{"formula": "InGaN2", "sg": "R3m", "experimental value": "In0.5Ga0.5N (alloy, wurtzite, P63mc): band gap = 1.75 eV (film, 295 K, optical absorption)", "xc": "hybrid DFT (HSE06)", "calculated smallest valence-to-conduction band gap at the same k-point [eV]": 1.183}
{"formula": "MoAlN2", "sg": "P3m1", "xc": "PET-MAD-S 1.6 (machine-learned potential)", "C44 [GPa]": 87.11, "VRH Poisson's ratio": 0.293, "longitudinal wave velocity of the polycrystalline aggregate [km s⁻¹]": 8.433, "isotropic aggregate V_S [km s⁻¹]": 4.559, "Θ_D (elastic) [K]": 679.4}
{"formula": "galena (PbS)", "sg": "Fm-3m, no. 225", "experimental value": "volume = 26.15 Å³/atom (diffraction)", "xc": "r²SCAN+rVV10", "volume per atom [Å^3/atom]": 26.2}
{"formula": "Co6RhPd3", "sg": "Amm2, no. 38", "xc": "BEEF-vdW", "remark": "doubtful: it includes the strain energy of another functional's geometry", "formation enthalpy [eV/atom]": 0.08}
{"formula": "CoZr3", "sg": "Cmcm, no. 63", "case": "shear strain of +1.5% between the [010] and [001] directions", "xc": "DFT (PBEsol)", "min. optical phonon freq. at Γ (imag. as negative) [cm^-1]": 82.07}
{"formula": "CsK3BeBi2", "sg": "R3m", "xc": "DFT (PBEsol)", "incompressibility [GPa]": 12}
{"formula": "K3NaTe2", "sg": "P-4m2", "xc": "DFT (LDA)", "calculated electronic band gap [eV]": 1.86}
{"formula": "wurtsalt ZnZrN2", "sg": "P3m1", "xc": "hybrid DFT (HSE06)", "calculated electronic band gap [eV]": 3.21}
{"formula": "Zr4CN3", "sg": "R-3m", "xc": "DFT (r2SCAN)", "remark": "without LO-TO splitting", "highest-frequency Γ mode without LO–TO splitting [cm^-1]": 594}
{"formula": "SnNaBr3", "sg": "Cmc2_1, no. 36", "case": "+1% (010) biaxial strain", "xc": "LC-ωPBE", "calculated smallest valence-to-conduction band gap at the same k-point [eV]": 7.581}
{"formula": "Ir6SiGe", "sg": "I-42m, no. 121", "case": "under uniaxial strain of +2.25% in the [001] direction", "xc": "r²SCAN+SOC", "volume per atom [Å^3/atom]": 14.1}
{"formula": "Pb3SnO", "sg": "Pm-3m", "xc": "LAK", "formation enthalpy [eV/atom]": -0.37}
{"formula": "AlInN2", "sg": "P3m1, no. 156", "experimental value": "Al0.5In0.5N (alloy, wurtzite, P63mc): optical gap = 2.56 eV (film, sputtered on sapphire, degenerate n-type 10^20-10^21 cm-3, Burstein-Moss shifted)", "xc": "hybrid DFT (HSE06)", "calculated electronic band gap [eV]": 1.74}
{"formula": "NbZr2C", "sg": "Cmcm", "case": "+3% biaxial strain in the (010) plane, other dimensions held", "xc": "hybrid DFT (HSE06)", "remark": "without LO-TO splitting", "highest-frequency Γ mode without LO–TO splitting [cm^-1]": 470}
{"formula": "NiPtCo", "sg": "Imm2, no. 44", "xc": "PBEsol+SOC", "magnetization M [μB per atom]": 0.90}
{"formula": "FeCaSrBaO5", "sg": "Imm2, no. 44", "xc": "DFT (r2SCAN)", "remark": "doubtful", "min. optical phonon freq. at Γ (imag. as negative) [cm^-1]": 80.39}